Simulation summary

ordered Al$_{0.5}$Ga$_{1.5}$O$_{3}$ (Cm) (+1.5% equibiaxial strain in (001), other strain components zero) was studied in GGA-PBEsol, where its calculated smallest direct gap equals 2.438 eV. In experiments on Al0.5Ga1.5O3 (alloy, monoclinic beta, C2/m), the band gap is 5.15 eV (film, XPS energy loss onset).